Calculated properties

compound	symmetry	case	method	remark	maximum zone-center phonon frequency (no LO-TO splitting) [cm^-1]	experimental value
ZrTiO4	Pmma	-4.5% biaxial strain in the (001) plane, other dimensions held	r2SCAN	without LO-TO splitting	818	unstrained ZrTiO4 (alloy, Pbcn): highest zone-centre phonon 799 cm⁻¹ (Raman spectroscopy)
Pb5SSe4	I4/mmm	-	PBE	without LO-TO splitting	177	-